Simulation summary

## Nb<sub>2</sub>AlC MAX phase, under biaxial strain of -4.5% in the (10-10) plane
PET-OMat-S (machine-learned potential) results
volume per atom: 14 Å3/atom

## SrCa3Te4 [Pm-3m]
PET-OMAD-S (machine-learned potential) results
bulk elastic modulus: 33 GPa

## TiF<sub>2</sub> [Fm-3m]
PBEsol results
volume per atom: 11 Å3/atom
measured: volume 11.42 Å³/atom (diffraction)

## NaLi<sub>2</sub>Sb [Fm-3m]
PBEsol results
remark: without LO-TO splitting
highest phonon wavenumber at q = 0 (without LO–TO splitting): 303 cm⁻¹

## HfTa<sub>3</sub>B<sub>8</sub> [P6/mmm]
PBEsol results
density of states within about 0.4 eV of the Fermi energy: 0.275 states/eV per atom
Hill-averaged shear modulus G<sub>H</sub>: 220.8 GPa
Hill-averaged Young's modulus: 534.0 GPa
elastic stiffness c11: 621.2 GPa
elastic stiffness c12: 127.9 GPa
elastic stiffness c13: 200.7 GPa

## wurtzite CdS [P6<sub>3</sub>mc]
PET-OMat-S (machine-learned potential) results
volume per atom: 26 Å3/atom
measured: volume 25.12 Å³/atom (diffraction)

## NbSiC<sub>2</sub> [P3m1]
r2SCAN results
density of states within about 0.2 eV of the Fermi energy: 0.593 states/eV per atom
mean carrier speed at the Fermi energy: 2.904 10⁵ m/s
Hill-averaged shear modulus G<sub>H</sub>: 95.02 GPa
Hill-averaged Young's modulus: 245.9 GPa
elastic stiffness c11: 356.5 GPa
elastic stiffness c12: 121.2 GPa

## galena (PbS), under biaxial strain of +2% in the (001) plane
PBE results
E<sub>strained</sub> − E<sub>unstrained</sub>: 8.366 meV per atom
mean in-plane stress σ<sub>∥</sub> (positive = tensile): 2.403 GPa

## C15 Rh<sub>2</sub>La [Fd-3m]
PBEsol results
electrical resistivity at 300 K: 28 μΩ cm

## CsCl-type CoAl, under biaxial strain of +1.5% in the (111) plane
EAM (force field) results
volume per atom: 13 Å3/atom

## HfV<sub>2</sub>NbN<sub>4</sub> [P-6m2]
PBE results
volume per atom: 10 Å3/atom

## ZnO [F-43m]
PBEsol results
Poisson's ratio (Voigt–Reuss–Hill average): 0.377
longitudinal wave speed c<sub>L</sub> in a polycrystal: 5.867 km/s
transverse wave speed c<sub>T</sub> in a polycrystalline solid: 2.609 km/s
θ<sub>D</sub> from elastic constants: 384.5 K
measured: ZnO (P63mc): Poisson's ratio 0.358 (single crystal), longitudinal speed of sound 6.33 km/s; ZnO (ZnO structure, P63mc): transverse speed of sound 2.8 km/s (polycrystal); ZnO (zincite, P63mc): Debye temperature 410 K (from elastic constants)